Calculated properties

At the DFT (r2SCAN) level, BaCa2Bi2 (No. 164) shows a cell volume per atom of 40.8 Å^3/atom.

At the OFR2 level, Ca2SnSe3 (No. 164) shows a cell volume per atom of 26.0 Å^3/atom.

According to r2SCAN-L, Ga3Al2AsSb4 (No. 44) (-0.75% uniaxial strain along [010]) has a cell volume per atom of 27.8 Å^3/atom.

According to DFT (PBEsol), Mg2GeO4 (No. 74) (at 16 GPa) has a cell volume per atom of 9.5 Å^3/atom. As measured, Mg2GeO4 (Fd-3m) at ambient pressure has a volume of 10.01 Å³/atom (diffraction).

According to DFT (PBEsol), LiCoO2 (No. 59) has a cell volume per atom of 8.0 Å^3/atom. Experiment gives LiCoO2 (R-3m) a volume of 8.06 Å³/atom (diffraction).

According to mBEEF, ScGa2AlN4 (No. 65) (+3% biaxial strain in the (010) plane) has a cell volume per atom of 10.0 Å^3/atom.

According to DFT (r2SCAN), SrN3Br (P21/m) has a cell volume per atom of 18.3 Å^3/atom.

At the DFT (PBEsol) level, ZrIrZnIn (No. 216) shows a cell volume per atom of 17.0 Å^3/atom.